[r²SCAN] Sc₅GaN₆ (C2/m, #12): harmonic average of the effective mass of holes over crystal directions = 0.436 m₀
[PBE] niccolite (nickel arsenide), ε_[11-20] = +1.5%, uniaxial: mean atomic volume = 14.6 Å^3/atom [experimental value: unstrained NiAs (P63/mmc): volume = 14.07 Å³/atom (diffraction)]
[PBE] Ba₂TiSnO₆ (Fm-3m, #225): ΔE_f = -2.58 eV per atom
[PBE+D3(BJ)] antimony selenide (Sb₂Se₃) (Pnma, #62): lattice parameter a = 11.68 Å, length of lattice vector b = 3.987 Å, lattice parameter c = 11.32 Å, ρ = 6.052 g/cm³, mean NN distance = 2.691 Å, minimum first-shell distance around Sb = 2.640 Å [experimental value: a = 11.741, b = 3.962, c = 11.585 Å (orthorhombic, 40 K, Pnma setting, powder XRD, on the paper's own axes), density = 5.81 g/cm³ (orthorhombic)]
[LDA] ScPtCu₄ (F-43m, #216): ΔE_f = -0.42 eV per atom
[PBE] Zn₂TiSnO₆ (C2/m, #12): ρ = 5.185 g/cm³, mean NN distance = 1.956 Å, lattice parameter a = 12.50 Å, length of lattice vector b = 3.152 Å, lattice parameter c = 6.716 Å, lattice parameter β (conventional cell) = 107.8 degrees
[vdW-DF-cx] Mg2Zn3O5 (R3m), -3% uniaxial strain along [0001]: calculated min. direct gap = 1.353 eV [experimental value: Zn0.6Mg0.4O (alloy, wurtzite, P63mc): optical gap = 4.35 eV (film, 298 K, approximate, excitonic absorption edge, barrier layers, optical transmittance)]
[PBE] MgCuF₄ (Cmmm, #65): ΔE_f = -2.49 eV per atom
[PBE] In₆PAs₃Sb₂ (P3m1, #156), +1.2% equibiaxial strain in (0001): mean atomic volume = 25.4 Å^3/atom
[PBEsol] wolframite-type scandium tantalate, -0.8% equibiaxial strain in (100): mean atomic volume = 11.5 Å^3/atom
[PBE] corundum-type indium oxide, +3.6% equibiaxial strain in (0001): calculated band-gap energy = 0.51 eV [experimental value: unstrained In2O3 (corundum type, R-3c): band gap = 3.0 eV (approximate)]
[PBEsol] Sc₂SiGeO₇ (Cm, #8): electron band mass = 2.20 m₀